Simulation summary

Th₂NAsO (P3m1), C_N, site fraction 1/6 by mTASK -> computed width of the largest electronic gap close to E_F 1.164 eV, computed energy of the lowest unoccupied state relative to the highest occupied state 0.482 eV
Al₆P₂As₃Sb (Pm) by B3PW91 -> computed width of the largest electronic gap close to E_F 1.860 eV, computed energy of the lowest unoccupied state relative to the highest occupied state 1.860 eV
Sr-hardystonite (distrontium zinc disilicate), Sb_Zn, site fraction 1/4 by HSE -> computed width of the largest electronic gap close to E_F 1.946 eV, computed energy of the lowest unoccupied state relative to the highest occupied state 1.946 eV, net spin magnetic moment per cell 1 Bohr magnetons, maximum atom-resolved spin moment 0.198 Bohr magnetons
ScTl₂BiS₄ (P2/m) by GW (G0W0@r2SCAN) -> computed width of the largest electronic gap close to E_F 1.098 eV, computed energy of the lowest unoccupied state relative to the highest occupied state 1.098 eV
α-germanium(II) selenide by GGA-PBEsol -> computed width of the largest electronic gap close to E_F 0.817 eV, computed energy of the lowest unoccupied state relative to the highest occupied state 0.817 eV [lab value: band gap 1.2 eV (optical)]
Li₂MgRuO₄ (P2/m) by HSE (remark: doubtful) -> computed width of the largest electronic gap close to E_F 1.928 eV
ordered Mg₀.₅Cd₀.₅S (P3m1), Cd_Mg⁰ (site 2 of 2), 32-atom supercell by HLE17 -> computed width of the largest electronic gap close to E_F 2.834 eV, computed energy of the lowest unoccupied state relative to the highest occupied state 2.834 eV
Cd₆HgS₄Se₃ (R3m), Sᵢ⁰, 42-atom supercell by MS0 -> computed width of the largest electronic gap close to E_F 0.706 eV, computed energy of the lowest unoccupied state relative to the highest occupied state 0.706 eV
LiAlPb₂O₆ (R3), Cd_Li, site fraction 1/4 by HSE -> computed width of the largest electronic gap close to E_F 1.499 eV, computed energy of the lowest unoccupied state relative to the highest occupied state 0.000 eV
Cd5S2Se2Te (P1), neutral Te-on-Se antisite (site 2 of 2), 30-atom cell by HSE -> computed width of the largest electronic gap close to E_F 1.302 eV, computed energy of the lowest unoccupied state relative to the highest occupied state 1.302 eV
TiS₃ (titanium trisulphide) (P2₁/m), Ni_S (site 3 of 3), site fraction 1/24 by r2SCAN+rVV10 -> computed width of the largest electronic gap close to E_F 0.745 eV, computed energy of the lowest unoccupied state relative to the highest occupied state 0.745 eV [lab value: undoped TiS3 (P21/m): band gap 1.0 eV]
ordered In₀.₆Ga₀.₄N (Imm2) by HSE -> computed width of the largest electronic gap close to E_F 1.192 eV, computed energy of the lowest unoccupied state relative to the highest occupied state 1.192 eV
BaBi2F12 (P-1), O substituting for F (site 4 of 6), 1 in 24 by HSE06+D3(BJ) (remark: doubtful: the result may have an error that comes from the set-up or the analysis) -> computed width of the largest electronic gap close to E_F 3.478 eV
In₆NP₃As₂ (Cm), Ga_In (site 4 of 6), 16.7% Ga-doped by r²SCAN -> computed width of the largest electronic gap close to E_F 0.214 eV, computed energy of the lowest unoccupied state relative to the highest occupied state 0.214 eV
Ca₂CdAs₂ (Cmc2₁), V_As⁰ (6-fold site), 30-atom supercell by mBEEF -> computed width of the largest electronic gap close to E_F 0.931 eV, computed energy of the lowest unoccupied state relative to the highest occupied state 0.000 eV [lab value: undoped Ca2CdAs2 (Cmc21): band gap 1.0 eV (UV/vis absorption)]
SiO₂ (silicon(IV) oxide) (P6₃22), Sb_Si, site fraction 1/12 by rSCAN -> computed width of the largest electronic gap close to E_F 3.056 eV, computed energy of the lowest unoccupied state relative to the highest occupied state 0.990 eV [lab value: undoped SiO2 (phase not stated): band gap 9.0 eV (300 K)]